Calculated properties

Compound & Space group & Case & Functional & Remark & Result & lab value \\
\hline
TeSeO4 & C2221 & - & SevenNet-l3i5+D3(BJ) (machine-learned potential) & - & V/N 14.5 Å³ per atom & TeSeO4 (P1): volume = 15.14 Å³/atom (diffraction) \\
Ti4Ga2CN & P-3m1 & - & PBEsol & doubtful: the average over energy may be far from the value at the Fermi level itself, and can even change the other way & density of states within about 0.2 eV of the Fermi energy 0.411 states/eV per atom & - \\
GaAlNP & P3m1, #156 & uniaxially strained by +4.5% along [0001] & PBEsol & - & strain energy 21.93 meV per atom; uniaxial stress σ (positive in tension) 9.636 GPa & - \\
Pb2CdS2Se & P3m1, #156 & - & r2SCAN+SOC & - & V/N 25.3 Å³ per atom & - \\
RuCu3Ni2 & P3m1, #156 & - & PET-OMat-S (machine-learned potential) & - & E_f 0.14 eV/atom & - \\
Li2AgAsS4 & I-42m, #121 & - & PBEsol & - & V/N 20.3 Å³ per atom & - \\
SiGeS4 & I41/a, #88 & - & LDA & - & V/N 20.4 Å³ per atom & - \\
Cd3Zn3S2Se4 & P3m1, #156 & uniaxially strained by +0.8% along [1-100] & M06-SX & - & computed band gap 1.86 eV & - \\
YCo4Ga & F-43m & - & mBEEF & - & V/N 13.8 Å³ per atom & - \\
InGaAl2Sb2As2 & Cm, #8 & +3.6% [010] uniaxial strain, lateral dimensions fixed & r2SCAN & - & computed band gap 0.54 eV & - \\
Nb2AgC & P63/mmc, #194 & - & r2SCAN & - & V/N 15.2 Å³ per atom & - \\
YPdZnGe2 & I-4m2, #119 & - & LDA & - & V/N 17.1 Å³ per atom & - \\